First-principles data

Calculations on BaAg2Si2 (space group I4/mmm, #139) (+1% biaxial strain in the (110) plane) with PBEsol yield an atomic volume of 21 Å3/atom. Calculations on NaIrTe2 (space group P63/mmc) (+1.5% biaxial strain in the (0001) plane, other dimensions held) with MS1 yield a strain energy per atom of 5.482 meV atom⁻¹ and an average in-plane stress (tensile positive) of 2.347 GPa. Calculations on Gd5AsSb4 (space group I4/mmm, #139) with PBEsol+U yield a magnetic moment of 3.5 Bohr magnetons per atom. With MS-PBEl, we obtain for CoPS (space group Pmn2_1, #31) (-1% uniaxial strain along [100]) an atomic volume of 13 Å3/atom. Calculations on BeAlSiP3 (space group Cc, #9) with r2SCAN+D3(BJ) (remark: doubtful: it includes the strain energy of another functional's geometry) yield a ΔEf of -0.5 eV atom⁻¹. With MS-B86bl, we obtain for MnNi5 (space group Cmmm) (remark: doubtful: it includes the strain energy of another functional's geometry) a ΔEf of -0.1 eV atom⁻¹. Calculations on Cs2GeCl5Br (space group I4mm, #107) with vdW-DF2 yield an atomic volume of 33 Å3/atom. Calculations on pyrochlore-type Sc2Si2O7 (-1% biaxial strain in the (111) plane) with r2SCAN yield a theoretical bandgap of 4.3 eV. Calculations on BiF3 (space group Cmcm, #63) with PET-OMat-S+D3(BJ) (machine-learned potential) (remark: without LO-TO splitting) yield a top zone-centre optical mode of 417 cm-1. With HSE06, we obtain for NbCoMo4 (space group Cmm2, #35) (on the lattice of NbWMo4) a DOS within ~0.2 eV of EF of 0.498 states/eV per atom, a spin polarization around the Fermi energy of -0.73 % and a max. atomic spin moment ms of 2.205 Bohr magnetons. With OFR2, we obtain for Hf2Nb2CN3 (space group Pmmm) a DOS within ~0.2 eV of EF of 0.384 states/eV per atom. Calculations on MgAg2SiS4 (space group I-4, #82) with HSE06 yield a theoretical bandgap of 2.9 eV. Calculations on B2NP (space group P-4m2, #115) with PBEsol on HSE06 bands + SOC (remark: doubtful: the k-mesh, or the interpolation on it, may be too coarse) yield an isotropic average of the electron mobility at room temperature of 378.3 cm2/V·s, a basal-plane electron mobility at room temperature of 528.1 cm2/V·s, a μe,∥c (300 K) of 78.77 cm2/V·s, an electron mobility μn (avg. in strained plane, T = 300 K) of 303.4 cm2/V·s, a mobility of electrons along the normal to the strained plane at room temperature of 528.1 cm2/V·s and an isotropically averaged hole mobility (T = 300 K) of 248.3 cm2/V·s. Calculations on In3BiTa4O16 (space group P1, #1) with r2SCAN+D3(BJ)-ATM yield a one-third of the trace of the high-frequency dielectric tensor of 4.975 and a long-wavelength index of refraction (isotropic average) of 2.230. Calculations on Fe3Ge (space group Fm-3m) (+3% biaxial strain in the (110) plane, other dimensions held) with PBEsol+DMFT yield a largest lasting magnetic moment of any d shell in the paramagnetic regime of 2.453 Bohr magnetons and a maximum equal-time d-shell moment of 2.682 Bohr magnetons. Calculations on BaCaBi2O4I2 (space group Amm2, #38) (+1% biaxial strain in the (001) plane) with r2SCAN (remark: without LO-TO splitting) yield a top zone-centre optical mode of 527 cm-1. Calculations on Zn2SeTe (space group P3m1, #156) with evGW0@PBEsol yield a theoretical direct band gap of 1.543 eV. As measured, ZnSe0.5Te0.5 (alloy, F-43m) has a band gap of 2.3 eV. Calculations on Hg4CdSe2Te3 (space group Imm2, #44) (+0.5% biaxial strain in the (010) plane) with r2SCAN yield an atomic volume of 33 Å3/atom. Calculations on Cd3ZnSe4 (space group P-4m2, #115) with PBEsol yield a θD from elastic constants of 200.1 K. Calculations on Ca2Al2Se5 (space group P-3m1, #164) (+1% biaxial strain in the (0001) plane) with r2SCAN+D3(BJ) yield an atomic volume of 26 Å3/atom. Calculations on CaIrRh (space group Imma, #74) with PBEsol yield an atomic volume of 17 Å3/atom. Calculations on BaMn2P2 (space group P-3m1, #164) with r2SCAN (remark: doubtful: it relaxed to a cell whose proportions differ from the given one's by over 8%) yield a DOS within ~0.2 eV of EF of 0.266 states/eV per atom, a spin polarization around the Fermi energy of -11.22 % and a max. atomic spin moment ms of 4.375 Bohr magnetons. In the lab, BaMn2P2 (I4/mmm) shows an ordered moment of 4.2 μB (for Mn, give or take 0.1, at a low temperature). Calculations on ScSbS2 (space group P1, #1) with PET-MAD-S 1.6 (machine-learned potential) (remark: doubtful; without LO-TO splitting) yield a top zone-centre optical mode of 347 cm-1. With PBEsol, we obtain for LaTi2GaC (space group P4/mmm) a theoretical bandgap of 0.0 eV.